- AgAl3 (I4/mmm, no. 139): DFT-PBEsol density of states within about 0.2 eV of the Fermi level 0.329 states/eV per atom, mean Fermi velocity 13.33 10⁵ m/s, Drude plasma energy (mean over directions) 10.16 eV, Drude plasma energy (in the basal plane) 10.33 eV, Drude plasma energy (along c) 9.815 eV, resistivity times mean free path, ρλ (mean over directions) 6.714 10⁻¹⁶ Ω m²
- ordered Hf0.25Zr0.75O2 (P-4m2, no. 115), +1.5% biaxial strain in the (001) plane, other dimensions held: DFT-PBE mean distance to the nearest neighbour 2.089 Å, shortest distance from O to its first shell of neighbours 2.086 Å, longest distance from O to its first shell of neighbours 2.092 Å
- Na2PbO2 (C2/c, no. 15): DFT-PBE volume 20.4 Å³ per atom
- SnCdSSe (Pm, no. 6), +3% biaxial strain in the (001) plane: rev-vdW-DF2 volume 25.3 Å³ per atom
- NaCu3S2 (C2/m, no. 12): DFT-PBEsol (remark: without LO-TO splitting) top optical phonon 327 cm⁻¹
- Pb2NbTiO6 (Pmm2): DFT-r2SCAN density of states within about 0.2 eV of the Fermi level 0.260 states/eV per atom
- CoCuSi2 (Pmn21, no. 31), -0.75% biaxial strain in the (100) plane: MACE-MPA-0 (machine-learned potential) energy relative to the unstrained cell 0.446 meV/atom, mean in-plane stress, positive in tension -0.831 GPa
- NiCu3Al3 (Cm, no. 8): DFT-PBEsol volume 12.4 Å³ per atom
- rock-salt RbBr, +2% biaxial strain in the (001) plane: PBE0@PBE calculated band gap 6.15 eV [experiment: unstrained RbBr (Fm-3m): optical gap = 6.6 eV (lowest absorption peak)]
- ordered Zn0.75Hg0.25Te (P-43m, no. 215), at 2 GPa: HSE06@PBE calculated band gap 1.71 eV
- Cu2AlGaO4 (P-3m1, no. 164): GW (G0W0 from PBE) calculated band gap 2.33 eV [experiment: CuAl0.5Ga0.5O2 (alloy, R-3m): band gap = 2.84 eV (optical absorption)]
- Ni (P63/mmc): DFT-PBE density of states within about 0.2 eV of the Fermi level 1.790 states/eV per atom, mean Fermi velocity 2.104 10⁵ m/s, spin polarisation near the Fermi level -80.36 %, largest spin moment on one atom 0.702 μB [experiment: Ni (Fm-3m): ordered moment = 0.62 μB (for Ni, neutron scattering)]
- CoPd3Bi4 (Cmc21, no. 36): DFT-PBE lattice constant a 8.802 Å, lattice constant b 7.340 Å, lattice constant c 10.54 Å
- Ba3AgVO6 (R-3c, no. 167): PBE+U lattice constant a 10.09 Å, lattice constant c 12.17 Å
- SiTi (I-4m2, no. 119): PW91 volume 16.0 Å³ per atom
- TaH2 (Fm-3m, no. 225): DFT-PBEsol (remark: without LO-TO splitting) top optical phonon 1314 cm⁻¹